First-principles data

HSE06+D3 gives Nb3Se5Cl7 (P2_1/m, No. 11) a cell volume per atom of 23.6 Å³/atom. In experiments on Nb3Se5Cl7 (P21/m), the volume is 24.81 Å³/atom (diffraction).
HSEsol predicts that half-Heusler ErPdSb has a cell volume per atom of 22.3 Å³/atom.